Computed values

r²SCAN predicts that InGa₂SbAs₂ (#8) has a ΔHf of -0.35 eV atom⁻¹.
HSE06 gives Ti3MgN2 (P63/mmc) a ΔHf of -1.28 eV atom⁻¹.
PBEsol predicts that AgIBr₆ (#225) has a ΔHf of -0.18 eV atom⁻¹.
r²SCAN+SOC predicts that Al₄N₂PAs (#121) has a ΔHf of -0.79 eV atom⁻¹.
r²SCAN gives Na₂ScBO₄ (#82) a ΔHf of -2.60 eV atom⁻¹.
r²SCAN predicts that ZrTaSi₂O₇ (#5) (remark: doubtful: a missing or small moment may come from starting with too little spin, or none) has a ΔHf of -2.83 eV atom⁻¹.
LDA gives AgInGeTe₂S₂ (#5) (remark: doubtful: it includes the strain energy of another functional's geometry) a ΔHf of -0.26 eV atom⁻¹.
MS-B86bl gives CoNi₃Ag₂ (#10) (remark: doubtful: it includes the strain energy of another functional's geometry) a ΔHf of 0.23 eV atom⁻¹.
LDA predicts that Ba₆SnS₈ (#225) (remark: doubtful: it includes the strain energy of another functional's geometry) has a ΔHf of -1.83 eV atom⁻¹.
r²SCAN gives HfZr₂SiO₈ (#121) a ΔHf of -3.55 eV atom⁻¹.
LDA gives CoPt₃Si₈ (#221) a ΔHf of -0.55 eV atom⁻¹.
r²SCAN predicts that Sn₅S₂Se₂Te (#160) has a ΔHf of -0.37 eV atom⁻¹.
MACE-MPA-0 (machine-learned potential) gives Zn₂SiO₄ (#121) a ΔHf of -2.18 eV atom⁻¹. In the lab, Zn2SiO4 (R-3) shows a formation enthalpy of -1643.1 kJ/mol, or -2.4328 eV/atom (298 K).
r²SCAN gives W₂Ti₂Ge₃Si₅ (#99) a ΔHf of -0.21 eV atom⁻¹.
PET-MAD-S 1.6 (machine-learned potential) predicts that MgZnAl (#107) has a ΔHf of -0.01 eV atom⁻¹.
PET-MAD-S 1.6 (machine-learned potential) gives Sc₂SbSe (#187) a ΔHf of -1.45 eV atom⁻¹.
r²SCAN gives Ca₂Al₇GaO₁₄ (#1) a ΔHf of -3.19 eV atom⁻¹.
PBEsol predicts that Cs₄K₂Rb₂SeS₃ (#42) has a ΔHf of -1.05 eV atom⁻¹.
r²SCAN+D3(BJ) gives AgPdSn (#38) (remark: doubtful: it includes the strain energy of another functional's geometry) a ΔHf of -0.20 eV atom⁻¹.
r²SCAN+D3(BJ) predicts that Cs3KH4O4 (P1) (remark: doubtful: it includes the strain energy of another functional's geometry) has a ΔHf of -1.44 eV atom⁻¹.
PET-MAD-S 1.6 (machine-learned potential) gives LiBeSb (#129) a ΔHf of -0.02 eV atom⁻¹.
PBEsol gives ScPdAs (F-43m) a ΔHf of -1.06 eV atom⁻¹.
r²SCAN+rVV10 predicts that Rb₂BaCd₂O₄ (#12) (remark: doubtful: it includes the strain energy of another functional's geometry) has a ΔHf of -1.66 eV atom⁻¹.
WC predicts that CuInS₂ (#160) has a ΔHf of -0.46 eV atom⁻¹. Experimentally, CuInS2 (I-42d) has a formation enthalpy of -221.7 kJ/mol, or -0.5744 eV/atom.